Simulation summary

- SrMgScPt2 (space group I-4m2): PET-OMat-S (machine-learned potential) atomic volume 23 Å³ per atom
- cobalt phosphoselenide (space group P2_13): r²SCAN direction-averaged optical dielectric constant 19.17, direction-averaged n(0) 4.378, birefringence (ne − no) 0.000
- Ba2Zn2AsSbF2 (space group P4mm), uniaxial strain ∥ [100]: -1.5%, transverse dimensions constant: PET-MAD-S 1.6 (machine-learned potential) (remark: without LO-TO splitting) highest optical phonon frequency at Γ 261 1/cm
- Cs2ZnF5 (space group P4/mmm), -1% biaxial strain in the (001) plane: GGA-PBEsol E_strain 0.329 meV atom⁻¹, average in-plane stress (tensile positive) -0.297 GPa
- Ti3NbC4 (space group R-3m): SevenNet-0 (machine-learned potential) C44 166.2 GPa, ν_VRH 0.276, polycrystalline longitudinal elastic wave velocity vl 9.031 km s⁻¹, transverse elastic wave velocity in the polycrystal 5.021 km s⁻¹, Debye temperature (elastic) 759.9 K
- TiTaAl6 (space group C2/m): PET-OMAD-S (machine-learned potential) bulk elastic modulus 112 GPa
- Sn3SeTe2 (space group C2/c), on the lattice of Pb3SeTe2: HSE calculated band gap Eg 0.3 eV
- NaGaAs (space group C2/m), shear strain of +1.12% between the [001] and [010] directions: PET-MAD-S 1.6 (machine-learned potential) (remark: without LO-TO splitting) highest optical phonon frequency at Γ 261 1/cm
- TaPd2 (space group Immm), (001) in-plane biaxial strain of +3.6%: optPBE-vdW atomic volume 17 Å³ per atom; vs measured: unstrained TaPd2 (Immm): volume = 15.36 Å³/atom (diffraction)
- La6Al2O (space group Fm-3m), +1.5% uniaxial strain parallel to [110]: GGA-PBEsol (remark: without LO-TO splitting) highest optical phonon frequency at Γ 282 1/cm
- ZrCuGe (space group P63/mmc): HSE C33 167.4 GPa, C44 97.01 GPa, ν_VRH 0.258, polycrystalline longitudinal elastic wave velocity vl 5.659 km s⁻¹, transverse elastic wave velocity in the polycrystal 3.234 km s⁻¹, Debye temperature (elastic) 422.1 K
- chalcopyrite CuBS2, +0.5% uniaxial strain parallel to [110]: DFT-LDA calculated band gap Eg 1.6 eV; vs measured: CuBS2 (I-42d): optical gap = 3.61 eV (at an unstated temperature, by diffuse reflectance, on a powder)